Simulation summary

Task: estimate the PBE result for Fe6GeAs (R-3m) (on the lattice of Ru6GeAs).
Answer: DOS within ~0.2 eV of EF 0.984 states/eV per atom, spin polarization ratio near the Fermi energy -55.00 % and largest local magnetic moment (spin contribution) 2.740 μB

Q: What does LDA give for HfN (P63/mmc)?
A: The lattice parameter a is 3.100 Å, the unit-cell parameter c is 5.349 Å, the mass per unit volume is 14.36 g/cm3 and the mean nearest-neighbor separation is 2.234 Å.
Experiment gives HfN (fcc, Fm-3m) a density of 13.84 g/cm³ (theoretical density).

Q: What does PBEsol give for VNbC2 (R-3m)?
A: The average volume per atom is 9.9 A^3/atom.

Q: What does LDA give for spinel Co2SiO4 (remark: doubtful: the average over energy may be far from the value at the Fermi level itself, and can even change the other way)?
A: The DOS within ~0.4 eV of EF is 0.576 states/eV per atom.

Q: What does optB88-vdW give for Ta3CN2 (C2/m) (under uniaxial strain of +1% in the [100] direction)?
A: The DOS within ~0.4 eV of EF is 0.361 states/eV per atom.

Q: What does PBEsol give for Rb4GeS4 (P-43m) (under biaxial strain of -4.5% in the (001) plane, other dimensions fixed)?
A: The computed VBM–CBM gap is 2.52 eV.

Task: estimate the r2SCAN result for Pb2TiRuO6 (I4/m) (under uniaxial strain of +0.8% in the [001] direction).
Answer: average volume per atom 12.3 A^3/atom

Task: estimate the r2SCAN result for Mo3SiC4 (P-43m).
Answer: DOS within ~0.2 eV of EF 0.623 states/eV per atom

Q: What does MACE-MPA-0 (machine-learned potential) give for NaLaZr2O6 (Imm2)?
A: The average volume per atom is 13.9 A^3/atom.

Task: estimate the PBEsol result for RbIF2 (R-3m).
Answer: lowest zone-center optical phonon frequency (negative if imaginary) -31.83 cm^-1

Q: What does PET-OMAD-S (machine-learned potential) give for KLiH2S2 (P-4m2) (at 4 GPa)?
A: The lowest zone-center optical phonon frequency (negative if imaginary) is -416.3 cm^-1.

Task: estimate the LDA result for La3Si2 (P4/mbm) (under biaxial strain of -0.8% in the (001) plane).
Answer: computed VBM–CBM gap 0.00 eV

Q: What does PBE+D3(BJ) give for ordered W0.5Mo0.5S2 (Pm) (under biaxial strain of +1.5% in the (001) plane) (remark: without LO-TO splitting)?
A: The highest-frequency Γ mode without LO–TO splitting is 444 cm^-1.

Task: estimate the PBEsol result for Ir2CoAl3 (C2/m).
Answer: largest local magnetic moment (spin contribution) 0.116 μB

Task: estimate the PBEsol result for Pt.
Answer: elastic stiffness c44 81.09 GPa, Poisson's ratio (Voigt–Reuss–Hill average) 0.391, longitudinal acoustic velocity (polycrystalline average) 4.215 km/s, polycrystalline transverse sound velocity 1.782 km/s and Debye temperature ΘD from the average sound velocity 243.4 K
Measurements on it find a C44 of 77 GPa (extrapolated to 0 K), a Poisson's ratio of 0.38 (fcc, commercial purity), a longitudinal speed of sound of 3.96 km/s (polycrystal, 293 K), a transverse speed of sound of 1730 m/s (293 K) and a Debye temperature of 240 K (fcc).

Q: What does LDA give for NaGa4 (I4/mmm) (under biaxial strain of -2.4% in the (001) plane)?
A: The computed VBM–CBM gap is 0.00 eV.